Computed values

[r2SCAN+U] BiNiO3 (bismuth nickel oxide) (No. 2): largest atomic moment = 1.66 μB, magnetisation = 0.00 T, lead of parallel spins over the best other order = -57 meV per magnetic atom [experimental value: ordered moment 1.76 μB (for Ni, 5 K, neutron powder diffraction)]